| compound | symmetry | system | experimental value | method | result |
|---|---|---|---|---|---|
| Al3MoO6 | Pna21 | - | - | r2SCAN+U | calculated energy gap 4.11 eV |
| CaCoN | P42/mmc | (101) surface | - | PBEsol | WF 3.05 eV |
| lanthanum fluoride (LaF3) | Pm-3n | - | LaF3 (P-3c1): volume = 13.69 Å³/atom (diffraction) | r²SCAN | cell volume per atom 12.4 Å3/atom |
| Fe2Al2Si3 | P1 | - | - | r²SCAN | theoretical density 4.10 g/cm³; decomposition energy ΔEd (compound minus competing phases) 66 meV atom⁻¹; cohesive energy per atom 4.55 eV/atom |
| Mn2HgSn | C2/m | (1 1 1) facet | - | r2SCAN+rVV10 | WF 4.21 eV |
| LiMgVO4 | Cmcm | - | band gap = 3.43 eV (powder, UV-Vis diffuse reflectance) | HSE06 | calculated minimum direct energy gap 5.20 eV |
| Al2TiTe5 | P63/mmc | - | - | r2SCAN+rVV10 | ΔHf -0.52 eV/atom |
| Mn2CoGa | Imm2 | - | - | r²SCAN | cell volume per atom 13.1 Å3/atom |